Calculated properties

Calculations on Ir3Pb2Se2 [R-3m] with DFT-r2SCAN (remark: doubtful) yield a mean NN distance of 2.586 Å and a c-axis lattice parameter of 14.81 Å.

With DFT-PBE, we obtain for TiSiC2 [R3m] (on the lattice of GeSiC2) a lowest Γ-point phonon frequency excluding acoustic modes (imaginary reported as negative) of -152.7 cm-1.

With LAK, we obtain for α-Fe2O3 [R-3c] (spins ferromagnetic) a maximum local spin moment of 4.210 Bohr magnetons. In the lab, Fe2O3 (α, R-3c) shows an ordered moment of 4.9 μB (for Fe).

With DFT-PBEsol, we obtain for Li2Ge2O5 [Ccc2] (remark: doubtful) a hole conductivity effective mass (directional harmonic mean) of 3.140 m0.

Calculations on CrCl6 [Im-3m] (on the lattice of MoCl6) with r2SCAN+rVV10 yield a mean NN distance of 2.232 Å and an average Cr-site bond length (6 nearest neighbors) of 2.232 Å.

With SevenNet-l3i5 (machine-learned potential), we obtain for ditantalum nitride [P-3m1] (-3.6% uniaxial strain along [0001]) a mean atomic volume of 13.4 Å3/atom.

Calculations on Ba2MnCdO4 [P4/mmm] (-1.2% biaxial strain in the (001) plane) with DFT-PBEsol yield a strain perpendicular to the (001) plane of 1.198 %.

With DFT-PBE, we obtain for lithium indium oxide [P-6m2] a hole conductivity effective mass (directional harmonic mean) of 1.528 m0, a polycrystalline shear modulus in the Voigt-Reuss-Hill approximation of 45.73 GPa, a VRH-averaged elastic modulus E of 121.1 GPa, a Poisson's ratio ν_H in the Hill approximation of 0.324 and a speed of sound (longitudinal, polycrystalline) of 5.916 km/s.

Calculations on cubic perovskite barium zirconate (started as Pm-3m) with DFT-r2SCAN (remark: doubtful: it includes the strain energy of another functional's geometry) yield a formation energy from the elements of -3.60 eV atom⁻¹. In experiments on it, the formation enthalpy is -1780 kJ/mol (cubic perovskite, powder, 298.15 K, emf third-law analysis combined with binary oxide data).

With DFT-PBE, we obtain for LiYTe2 [R3m] a ρ of 3.883 g/cc, a mean NN distance of 2.862 Å, a lattice parameter a of 4.786 Å, a c-axis lattice parameter of 22.71 Å and an average Y-site bond length (4 nearest neighbors) of 2.963 Å.

With DFT-PBEsol, we obtain for Zn2ZrGeO6 [R3] a mean atomic volume of 10.6 Å3/atom.

Calculations on RuCoNi2Si8 [Cmmm] (+2.25% biaxial strain in the (001) plane, other dimensions held) with DFT-r2SCAN yield a theoretical band-gap energy of 0.00 eV.